r2SCAN with spin-orbit coupling predicts that c-Zr₃N₄ (I-43d) (at the r²SCAN equilibrium geometry) has a theoretical band gap of 1.0 eV. Measurements on it find a band gap of 1.6 eV (cubic (c-Zr3N4)). r2SCAN meta-GGA predicts that NdFeO3 (Pnma) has a lattice constant a of 5.610 Å, a lattice constant b of 7.761 Å and a lattice constant c of 5.443 Å. In experiments on it, a = 5.589, b = 7.762, c = 5.449 Å (293 K, diffraction, on the paper's own axes). optB86b-vdW gives Rb2Cu2TiS4 (P42/mcm) a volume of 23 Å³ per atom. In the lab, it shows a volume of 22.95 Å³/atom (153 K, diffraction). DFT (PBE) gives α-BiTaO₄ a theoretical least direct gap of 3.05 eV. When BiTaO4 (P-1) is measured, the band gap is 3.06 eV (powder, UV-vis diffuse reflectance). r2SCAN+D4 predicts that rock-salt CoO (Fm-3m) has a lattice constant a of 4.222 Å. As measured, it has a = 4.26 Å (298 K). r2SCAN meta-GGA gives the nickel oxide NiO (Fm-3m) an isotropic shear modulus of 102 GPa, an isotropic Young's modulus of 264 GPa, an elastic constant C11 of 405 GPa, an elastic constant C12 of 127 GPa, an elastic constant C13 of 127 GPa and an elastic constant C33 of 405 GPa. Measurements on it find a shear modulus of 84 GPa (298 K, fully dense), a Young's modulus of 231.9 GPa (single crystal, 298 K), a C11 of 271 GPa (298 K, ultrasonic) and a C12 of 125 GPa (NaCl-type, 296 K). HISS predicts that the barium yttrium gallium telluride Ba₂YGaTe₅ (Cmc2₁) (structure relaxed with r2SCAN+rVV10) has a theoretical least direct gap of 1.30 eV. In the lab, it shows a band gap of 1.08 eV (powder, diffuse reflectance). HSE06+D3 gives the thallium mercury sulfide Tl₂Hg₃S₄ (C2/c) a lattice constant a of 11.376 Å, a lattice constant b of 6.695 Å, a lattice constant c of 12.816 Å and a cell angle β of 114.75 degrees. LAK gives tetragonal KO₂ (I4/mmm) a spin moment of O of 0.34 μB. PBE+D3 predicts that wurtzite InN (P6₃mc) has a volume of 16 Å³ per atom. In experiments on InN (P63mc), the volume is 15.39 Å³/atom (diffraction). DFT (PBE) gives cementite (Fe₃C) a lattice constant a of 5.023 Å, a lattice constant b of 6.727 Å and a lattice constant c of 4.478 Å. Experiment gives it a = 5.09 Å (oP16, on the paper's own axes). rVV10 gives the Ce-Ni compound Ce₇Ni₃ (P6₃mc) a magnetic moment of 0.2 μB per atom. BEEF-vdW predicts that the La-V-Al compound LaV₂Al₂₀ (Fd-3m) has a lattice constant a of 14.564 Å. As measured, LaV2Al20 (Fd-3m) has a = 14.622 Å (diffraction). HSEsol gives filled skutterudite PrRu₄P₁₂ (remark: 4f moments left out) a magnetic moment of 0.0 μB per atom. SCAN predicts that NaCl-type CsH has an isotropic shear modulus of 6.73 GPa, an isotropic Young's modulus of 16.6 GPa, an isotropic Poisson's ratio of 0.230, an elastic constant C11 of 26.0 GPa, an elastic constant C12 of 2.4 GPa and an elastic constant C13 of 2.4 GPa. rev-vdW-DF2 gives Ba4B11O20F (Cmc21) a formation energy of -2.8 eV per atom. rVV10 predicts that tetragonal Mo₅Si₃ has a formation energy of -0.3 eV per atom. When it is measured, the formation enthalpy is -285 kJ/mol, or -0.369 eV/atom (298 K). HSE06+D3 gives L12 PdCu₃ a volume of 12 Å³ per atom. Experiment gives PdCu3 (Pm-3m) a volume of 12.56 Å³/atom (diffraction). PBE0 gives layered LiCoO₂ (R-3m) (remark: without LO-TO splitting) a highest zone-center phonon of 633 cm⁻¹. Experimentally, it has a highest zone-centre phonon of 594 cm⁻¹ (powder, Raman mapping). QSGW with the vertex gives Li2In2SiS6 (Cc) (on the r2SCAN structure) a theoretical band gap of 4.1 eV. Experiment gives it a band gap of 3.61 eV. DFT (PBE) predicts that Ba₃Ho₂P₄S₁₆ (Pbcn) has a volume of 26 Å³ per atom. Measurements on it find a volume of 24.58 Å³/atom (293 K, diffraction). revPBE gives CaGa2O4 (Pna21) a formation energy of -2.1 eV per atom. HSE06 hybrid DFT gives NdPO₄ (P2₁/c) a bulk modulus of 121 GPa. Experimentally, it has a bulk modulus of 127 GPa (polycrystal). RPA gives cubic Hf₃N₄ (I-43d) (at the r²SCAN equilibrium geometry) a bulk modulus of 242 GPa. In experiments on Hf3N4 (I-43d), the bulk modulus is 227 GPa (powder, compression measurements). HSE06 hybrid DFT gives D022 TaAl₃ a volume of 16 Å³ per atom. In the lab, TaAl3 (I4/mmm) shows a volume of 15.75 Å³/atom (293 K, diffraction). revPBE gives EuAuSb (P63/mmc) a longitudinal speed of sound of 2.88 km/s, a transverse speed of sound of 1.59 km/s and a Debye temperature of 171 K. revTPSS predicts that the iridium sulfide IrS₂ (Pnma) has a formation energy of -0.3 eV per atom. Measurements on it find a formation enthalpy of -138 kJ/mol. BEEF-vdW predicts that CuAl2-type Zr₂Ni has a longitudinal speed of sound of 4.48 km/s, a transverse speed of sound of 1.64 km/s and a Debye temperature of 205 K. Experiment gives Zr2Ni (I4/mcm) a longitudinal speed of sound of 4.3 km/s (tetragonal CuAl2-type, 300 K, ultrasonic sound velocity), a transverse speed of sound of 1.801 km/s (tetragonal CuAl2-type, 300 K, ultrasonic sound velocity) and a Debye temperature of 198 K (single crystal, from elastic constants, pulse-echo-overlap elastic constants at 4.2 K). vdW-DF3-opt2 predicts that L12 ZrRh₃ (Pm-3m) has a bulk modulus of 227 GPa. optB88-vdW gives tetragonal Fe2B (I4/mcm) a lattice constant a of 5.045 Å and a lattice constant c of 4.236 Å. In experiments on Fe2B (I4/mcm), a = 5.11 Å (body-centered tetragonal). revTPSS predicts that double perovskite Cs₂NaFeCl₆ has a formation energy of -1.6 eV per atom. BLYP predicts that the scandium fluoride ScF₃ (Pm-3m) has a bulk modulus of 87 GPa. When ScF3 (Pm-3m) is measured, the bulk modulus is 60 GPa (powder, high-pressure diffraction in silicone oil).